Computed values

Task: estimate the AM05 result for orthorhombic HfIrSi2 (Pmn2_1).
Answer: volume 15 Å³/atom

Q: What does LC-ωPBE give for Cs2ScAlTe4 (C2)?
A: The volume is 43 Å³/atom.

Measurements on As2Se3 (P21/c) find a volume of 25.93 Å³/atom (diffraction).
Task: estimate the r2SCAN+rVV10 result for trigonal As2Se3 (P-3m1).
Answer: volume 23 Å³/atom

Task: estimate the TM result for trigonal TiSi2C3 (P3m1) (at 20 GPa).
Answer: volume 10 Å³/atom

Q: What does DFT (LDA) give for tetragonal Cu2InBS4 (I-4)?
A: The volume is 17 Å³/atom.

Q: What does Stillinger-Weber (force field) give for trigonal ordered HgSe0.5Te0.5 (P3m1)?
A: The volume is 31 Å³/atom.

Task: estimate the DFT (LDA) result for cubic Sc6SiGeC2 (Fm-3m) (+1.6% biaxial strain in the (001) plane).
Answer: volume 17 Å³/atom

Task: estimate the BLYP result for tetragonal WRh2Cu (I4/mmm).
Answer: volume 15 Å³/atom

Task: estimate the DFT (r2SCAN) result for trigonal MgLaNi2Zn2 (P-3m1).
Answer: volume 18 Å³/atom

Task: estimate the DFT (r2SCAN) result for monoclinic K2ScSbTe4 (P2/m).
Answer: volume 34 Å³/atom

Q: What does hybrid DFT (HSE06) give for tetragonal ordered In0.5Ga0.5As (P4/nmm)?
A: The volume is 22 Å³/atom.

Task: estimate the DFT-PBEsol result for tetragonal Ti6Ga2C (P4/mmm).
Answer: volume 15 Å³/atom

Q: What does SevenNet-0 (machine-learned potential) give for cubic TiNb3C4 (Pm-3m)?
A: The volume is 11 Å³/atom.

Task: estimate the DFT (r2SCAN) result for Sr2Au2MgO2Se2 (I4/mmm).
Answer: volume 18 Å³/atom

Q: What does PET-OMat-S (machine-learned potential) give for monoclinic Ca4Pd4MgZn (C2/m)?
A: The volume is 23 Å³/atom.

Task: estimate the DFT (r2SCAN) result for Rb2SnCd2Te4 (C2/m).
Answer: volume 37 Å³/atom